{"compound": "Ca2PbBr6", "system": "Se-on-Br substitution (Se_Br) (next to 1 Ca and 2 Pb) in a sheet, 1 out of 18", "method": "r²SCAN", "electron affinity [eV]": 6.49}
{"compound": "Ca5ZnO6", "space_group": "C2/m", "system": "(010) surface, 5.0 Å film", "method": "PBEsol+U", "remark": "doubtful: it includes the strain energy of another functional's geometry", "surface energy [J/m²]": 1.61}
{"compound": "BaAg2InSn", "space_group": "#44", "method": "SG4", "remark": "doubtful: it includes the strain energy of another functional's geometry", "energy of formation [eV per atom]": -0.35}
{"compound": "ZrTi6VN4", "space_group": "Amm2", "system": "neutral N vacancy (next to 5 Ti and 1 V), 24-atom cell", "method": "r²SCAN", "density of states within about 0.4 eV of the Fermi level [states/eV per atom]": 0.607}
{"compound": "Cr4AgZnTe4Se4", "space_group": "#44", "method": "r²SCAN", "density of states within about 0.4 eV of the Fermi level [states/eV per atom]": 0.254, "spin polarisation near the Fermi level [%]": 35.01, "largest spin moment on one atom [μB]": 3.143, "energy of mixing from Cr4AgZnTe8 and Cr4AgZnSe8 in the F-43m structure [meV/atom]": 20.60}
{"compound": "Hf3ZrN3", "space_group": "#160", "method": "GGA-PBEsol", "lowest optical phonon at the zone centre (negative if imaginary) [cm⁻¹]": 43.94}
{"compound": "(100)-oriented K2CdGeO4 surface", "space_group": "#82", "system": "8.8 Å thick layer", "method": "GGA-PBEsol", "ionization potential [eV]": 5.61}
{"compound": "Ti2Ni2Sn", "space_group": "#136", "method": "MACE-MPA-0 (machine-learned potential)", "shear modulus (Hill average) [GPa]": 55.20, "Young's modulus (Hill average) [GPa]": 146.1, "elastic constant C11 [GPa]": 219.9, "elastic constant C12 [GPa]": 111.2, "elastic constant C13 [GPa]": 95.90, "elastic constant C33 [GPa]": 200.1}
{"compound": "BaZn2Bi2", "space_group": "#164", "method": "PET-OMat-S (machine-learned potential)", "bulk modulus [GPa]": 32}
{"compound": "Fe3InSn2", "space_group": "Cmmm", "method": "r²SCAN", "remark": "not the ground state", "volume [Å³ per atom]": 18.2}
{"compound": "CoNi3Al4", "space_group": "#47", "system": "Cd-on-Al substitution (Cd_Al) (next to 4 Co and 4 Ni), 1 out of 16", "method": "GGA-PBEsol", "lattice constant a [Å]": 2.831, "lattice constant b [Å]": 4.087, "lattice constant c [Å]": 8.164, "mean distance from the doped site to its 8 nearest neighbours [Å]": 2.570, "change in volume per atom [%]": 1.672}
{"compound": "La2Au3AgAl4", "space_group": "#115", "method": "r2SCAN+SOC", "density of states within about 0.4 eV of the Fermi level [states/eV per atom]": 0.498}
{"compound": "CuTaO3", "space_group": "C2/m", "system": "S substituting for O (next to 1 Cu and 2 Ta), 8.33% S", "method": "HSE", "calculated widest gap near the Fermi level [eV]": 2.643, "calculated gap between filled and empty levels [eV]": 2.643, "measured": "undoped CuTaO3 (R-3c): band gap = 2.23 eV (powder, diffuse reflectance)"}
{"compound": "CoAl2", "space_group": "#123", "system": "Pb-on-Al substitution (Pb_Al), 1 out of 16", "method": "BEEF-vdW", "remark": "doubtful: it includes the strain energy of another functional's geometry", "substitution energy [eV]": 2.22}
{"compound": "(11-20)-oriented Y3GeTe2 surface", "space_group": "#164", "system": "8.5 Å thick layer", "method": "GGA-PBEsol", "density of states within about 0.2 eV of the Fermi level [states/eV per atom]": 0.487}
{"compound": "Co3Ga4", "space_group": "R-3m", "system": "(0001) surface, 19.2 Å film", "method": "r2SCAN+rVV10", "surface energy [J/m²]": 1.77}
{"compound": "Mo5Ag", "space_group": "#12", "method": "GGA-PBEsol", "density of states within about 0.4 eV of the Fermi level [states/eV per atom]": 0.703}
{"compound": "NaCd2InS4", "space_group": "I-42m", "method": "HISS", "calculated widest gap near the Fermi level [eV]": 2.991, "calculated gap between filled and empty levels [eV]": 2.991}
{"compound": "WO3", "space_group": "#113", "system": "Hf-on-W substitution (Hf_W), 1 out of 8", "method": "r²SCAN", "lattice constant a [Å]": 7.664, "lattice constant c [Å]": 3.905, "mean distance from the doped site to its 6 nearest neighbours [Å]": 2.035, "change in volume per atom [%]": 2.274}
{"compound": "SrCd2PbTe4", "space_group": "#10", "method": "r²SCAN", "remark": "doubtful: the gap is so narrow that the bands may be inverted", "mean electron mass [electron masses]": 0.17}
{"compound": "Mg3IrAu2", "space_group": "#123", "system": "Zn-on-Mg substitution (Zn_Mg) (next to 4 Au, 4 Ir and 6 Mg), 1 out of 12", "method": "r²SCAN", "density of states within about 0.4 eV of the Fermi level [states/eV per atom]": 0.273}
{"compound": "(110)-oriented WPd8 surface", "space_group": "#139", "system": "5.8 Å thick layer", "method": "GGA-PBEsol", "work function [eV]": 4.93}
{"compound": "(10-10)-oriented Hf2GaN surface", "space_group": "#194", "system": "8.3 Å thick layer", "method": "r²SCAN", "mean distance to the nearest neighbour [Å]": 2.337, "distance between the film's outermost nuclei [Å]": 7.102, "shortest distance between two atoms [Å]": 2.177}
{"compound": "(110)-oriented ordered Hg0.5Zn0.5Te surface", "space_group": "#122", "system": "11.1 Å thick layer", "method": "HSE", "ionization potential [eV]": 5.50}
{"compound": "Mg6STe5", "space_group": "#12", "method": "HSE", "bulk modulus [GPa]": 54}
{"compound": "MgFe2", "space_group": "#194", "system": "neutral Fe-on-Mg antisite (Fe_Mg), supercell size: 36 atoms, chemical potential limit: Mg-rich", "method": "GGA-PBEsol", "defect formation energy [eV]": 0.16}
{"compound": "Ag5Al7", "space_group": "#6", "system": "Au-on-Ag substitution (Au_Ag) (site 1 of 4), 1 out of 10", "method": "GAM", "remark": "doubtful: it relaxed to a cell whose proportions differ from the given one's by over 8%", "density of states within about 0.4 eV of the Fermi level [states/eV per atom]": 0.351}
{"compound": "Fe6CoGe", "space_group": "#123", "system": "neutral Fe monovacancy (V_Fe) (site 1 of 3), 32-atom supercell, elemental reference states", "method": "r²SCAN", "defect formation energy [eV]": 1.40}
{"compound": "Y2CuAgSe4", "space_group": "Pm", "method": "r²SCAN", "transverse speed of sound in a polycrystal [km/s]": 1.946, "elastic Debye temperature [K]": 223.1}
{"compound": "α-Sn", "space_group": "#227", "system": "substitutional Br impurity (Br_Sn), 1 out of 32", "method": "AM05", "density of states within about 0.4 eV of the Fermi level [states/eV per atom]": 0.181}
{"compound": "In2Ga2P3As", "space_group": "#42", "system": "neutral interstitial O (O_i), 32-atom supercell, elemental reference states", "method": "HSE", "remark": "doubtful: it includes the strain energy of another functional's geometry", "defect formation energy [eV]": -1.42}
{"compound": "(11-20)-oriented CaZnOS surface", "space_group": "#186", "system": "9.3 Å thick layer", "method": "HSEsol", "remark": "doubtful: it includes the strain energy of another functional's geometry", "surface energy [J/m²]": 0.81}